First-principles data

Q: What does DFT-PBEsol give for the (11-20) surface of Zr2Nb2C3 (space group R-3m) (8.0 Å film)?
A: The γ_surf is 2.97 J/m^2.

Q: What does DFT-HSE06 give for LaGd2Al3F18 (space group Immm, orthorhombic)?
A: The maximum local spin moment is 6.839 Bohr magnetons.

Q: What does DFT-HSE06 give for a (100)-oriented MgAl2GeN4 surface (space group I-42m, tetragonal) (11.3 Å film)?
A: The valence band maximum below the vacuum level is 6.61 eV.

Q: What does HSEsol give for a sheet of RhTeCl (space group C2/m) (2 layers)?
A: The calculated bandgap is 1.85 eV.
In experiments on bulk RhTeCl (C2/m), the band gap is 0.7 eV (295 K, transmission EELS excitation onset).

Q: What does DFT-r2SCAN give for a neutral O vacancy (V(O)) (site 2 of 2) in CuNi2GeO6 (space group R3, rhombohedral) (40-atom cell) (remark: doubtful)?
A: The mean radial displacement of the defect's first coordination shell (positive outward) is 0.074 Å and the largest displacement of a host atom is 0.225 Å.

Q: What does DFT-PBEsol give for In2Ga2BNP4 (space group Cm, monoclinic)?
A: The E_form is -0.14 eV/atom.

Task: estimate the HSE03 result for Mn on the Nb site (Mn(Nb)) in Nb3Rh (space group Pm-3n, cubic) (1 in 24).
Answer: DOS within ~0.4 eV of EF 0.616 states/eV per atom, DOS spin polarization near EF 4.51 % and maximum local spin moment 4.124 Bohr magnetons

Task: estimate the DD-RSH-CAM result for Ge2Si (space group P-3m1, trigonal).
Answer: calculated largest gap near EF 0.802 eV and calculated gap between the highest occupied and lowest unoccupied levels 0.802 eV

Q: What does DFT (LDA) give for Se on the Ga site (Se(Ga)) in hexagonal GaP (1 in 24)?
A: The total magnetization of the cell is 0.992 Bohr magnetons and the maximum local spin moment is 0.288 Bohr magnetons.

Q: What does DFT-PBEsol give for a neutral Cd vacancy (V(Cd)) in Cd3Sn3WO12 (space group R3, rhombohedral) (38-atom cell)?
A: The total magnetization of the cell is 2 Bohr magnetons and the maximum local spin moment is 0.280 Bohr magnetons.

Task: estimate the DFT-HSE06 result for a (010)-oriented RbTlO surface (space group C2/m, monoclinic) (11.0 Å film).
Answer: calculated bandgap 1.94 eV

Task: estimate the r2SCAN+rVV10 result for a (100)-oriented La2Ni2Ga surface (space group P4/mbm, tetragonal) (3.6 Å film).
Answer: γ_surf 1.19 J/m^2